First-principles data

revPBE predicts that Sr2YTaO6 (P21/c) has an E_f of -3.0 eV atom⁻¹.
PBE0 gives HfRh (Pm-3m) a spin moment at the Rh site of 0.37 Bohr magnetons.
LAK predicts that L12 Zr3Al has an average volume per atom of 22 Å^3/atom. Experiment gives it a volume of 21.18 Å³/atom (diffraction).
MS2 predicts that CaC2 (I4/mmm) has an E_f of 0.0 eV atom⁻¹. In experiments on it, the formation enthalpy is -59.1 kJ/mol (298 K).
r²SCAN+rVV10 predicts that rock-salt EuTe has a long-wavelength transverse optical (TO) phonon frequency of 116 cm⁻¹. In experiments on it, the zone-centre TO phonon is 102.3 cm⁻¹ (IR measurements).
r2SCAN meta-GGA predicts that Bi3(TeO6)(BO3) (P63) has a theoretical band gap of 3.3 eV.
revPBE predicts that Cs2ZnGe3Te8 (P212121) (remark: it relaxed far from the starting structure) has an average volume per atom of 48 Å^3/atom. When it is measured, the volume is 35.86 Å³/atom (293 K, diffraction).
rev-vdW-DF2 predicts that w-AlN has an E_f of -1.6 eV atom⁻¹. In the lab, it shows a formation enthalpy of -318.4 kJ/mol (wurtzite, 300 K).
r²SCAN+rVV10 gives demicheleite-(Cl) (BiSCl) (Pnma) an average volume per atom of 26 Å^3/atom. Measurements on BiSCl (Pnma) find a volume of 25.33 Å³/atom (diffraction).
evGW0 gives scheelite-type BaWO4 (I41/a) (on the r2SCAN structure) a theoretical lowest direct bandgap of 7.72 eV.
r²SCAN+D4 predicts that hauerite (MnS2) has an orientation-averaged shear modulus G of 40.6 GPa, a Young's modulus (isotropic average) of 102 GPa, a ν_iso of 0.250, an elastic stiffness constant C11 of 127 GPa, an elastic stiffness constant C12 of 37.9 GPa and an elastic stiffness constant C13 of 37.9 GPa.
DFT (PBEsol) gives LaTi2Al20 (Fd-3m) an E_f of -0.2 eV atom⁻¹.